Computed values

* Nb8Ru (I4/mmm): r2SCAN lattice constant a 9.787 Å, lattice constant c 3.268 Å, density 8.958 g/cm³, mean distance to the nearest neighbour 2.795 Å
* C10H4Cl5NO2S (P-1), -3% [001] uniaxial strain: r²SCAN+D3(BJ) calculated smallest direct gap 2.369 eV
* V5S2Se4Te4 (P3m1): rev-vdW-DF2 formation energy -0.60 eV per atom
* CaNiN (P4_2/mmc): PET-OMat-S (machine-learned potential) bulk modulus 110 GPa
* M-type LuTaO4, (100) in-plane biaxial strain of +2%: B1WC calculated smallest direct gap 5.739 eV
* FeNi9Zn2 (P4/mmm), -3% biaxial strain in the (001) plane, other dimensions held: PBEsol magnetic moment 0.48 μB per atom
* Sn7Ge4C (P3m1): PBEsol volume 27.7 Å³ per atom
* Mo3TaS7Te (Pm): r²SCAN+D3(BJ) density 5.932 g/cm³, mean distance to the nearest neighbour 2.436 Å, lattice constant a 5.633 Å, lattice constant b 3.260 Å, lattice constant c 12.51 Å, β of the conventional cell 90.13 °
* ZnS2C2Se6F6 (R-3): r²SCAN+D3(BJ) density 3.704 g/cm³, mean distance to the nearest neighbour 1.902 Å, lattice constant a 6.030 Å, lattice constant c 31.67 Å, mean distance from the Se site to its first shell of neighbours 2.527 Å
* NbSe2 (P6_3/mmc): GFN1-xTB (tight binding) volume 17.4 Å³ per atom; vs experiment: NbSe2 (P-6m2): volume 21.56 Å³/atom (diffraction)
* ZnSnGePAs (P1), (001) in-plane biaxial strain of +1%: PBEsol energy relative to the unstrained cell 1.680 meV/atom, mean in-plane stress, positive in tension 1.238 GPa
* Hg3Zn2Te5 (Cm): PBEsol density 7.171 g/cm³, mean distance to the nearest neighbour 2.687 Å, lattice constant a 14.84 Å, lattice constant b 4.474 Å, lattice constant c 10.97 Å, β of the conventional cell 119.4 °
* fcc Ir, +3% biaxial strain parallel to (110), zero out-of-plane strain: rMS-RPBEl density of states within about 0.2 eV of the Fermi level 0.973 states/eV per atom, mean Fermi velocity 7.419 10⁵ m/s, energy relative to the unstrained cell 68.75 meV/atom, mean in-plane stress, positive in tension 24.25 GPa
* bcc Ag, +3.6% [001] uniaxial strain: r²SCAN+D3(BJ) (remark: doubtful) energy relative to the unstrained cell -5.000 meV/atom
* TiCoNi2Al4 (P4/mmm): PBEsol formation energy -0.50 eV per atom
* Y3Se2 (R-3m), on the lattice of In3Se2: r2SCAN mean distance to the nearest neighbour 2.870 Å, mean distance from the Y site to its 6 nearest neighbours 3.125 Å
* WNb2O6 (C222): PBEsol+DMFT largest lasting moment of a d shell in the paramagnet 0.296 μB, largest instantaneous moment of a d shell 1.468 μB, mass enhancement of the quasiparticles 1.224
* K2ZnH4 (I4/mmm): PBEsol lowest optical phonon at the zone centre (negative if imaginary) 82.47 cm⁻¹, mean electronic relative permittivity 4.729, long-wavelength refractive index (mean over directions) 2.175, birefringence (extraordinary less ordinary index) -0.185
* HfMo2Se2Te4 (P3m1), with the lattice vectors of TiMo2Se2Te4: HSE06 calculated band gap 0.00 eV
* C10H7N3 (P-1): PET-MAD-S 1.6+D3(BJ) (machine-learned potential) formation energy 0.00 eV per atom
* Ti4Nb5 (P-3m1): PBEsol volume 16.9 Å³ per atom
* Ba3SrZn3H14 (P31m): SevenNet-l3i5 (machine-learned potential) volume 13.6 Å³ per atom
* CaNiO2 (P4/mmm), at 4 gigapascals: LDA density of states within about 0.2 eV of the Fermi level 0.674 states/eV per atom
* AuBi (P6_3/mmc): r²SCAN+SOC (remark: doubtful) mean Fermi velocity 6.932 10⁵ m/s
* Ti2Pt2InSb (I-42d), -1.2% biaxial strain in the (001) plane: r2SCAN electron effective mass 0.69 electron masses
* RhRu6Pt (P-6m2): PBEsol density of states within about 0.2 eV of the Fermi level 0.975 states/eV per atom, shear modulus (Hill average) 174.2 GPa, Young's modulus (Hill average) 445.6 GPa, elastic constant C11 590.6 GPa, elastic constant C12 204.3 GPa, elastic constant C13 194.4 GPa
* Na2SeO4 (Cmcm): r2SCAN hole mass (harmonic mean over directions) 3.221 m_e
* CsNa2BiSe4 (I-42m): PET-OMat-S (machine-learned potential) formation energy -0.70 eV per atom
* Ni2AgSn (Ama2): SevenNet-l3i5 (machine-learned potential) formation energy -0.01 eV per atom
* Heusler TiCo2Al (Fm-3m): rVV10 density of states within about 0.2 eV of the Fermi level 0.410 states/eV per atom, mean Fermi velocity 3.351 10⁵ m/s, spin polarisation near the Fermi level 90.23 %, shear modulus (Hill average) 98.35 GPa, Young's modulus (Hill average) 249.9 GPa, elastic constant C11 278.0 GPa
* Hf5C4O (R-3m): optB86b-vdW density of states within about 0.2 eV of the Fermi level 0.274 states/eV per atom
* Sr2PdGa3 (Fmmm): PET-MAD-S 1.6 (machine-learned potential) elastic Debye temperature 210.9 K